DFT results

CAM-B3LYP gives orthorhombic Cs₃Cu₂I₅ (space group #62) (geometry: r2SCAN-rVV10) a calculated minimum direct energy gap of 6.63 eV. Experimentally, it has an optical gap of 4.1 eV (300 K, lowest peak of the photoluminescence excitation spectrum).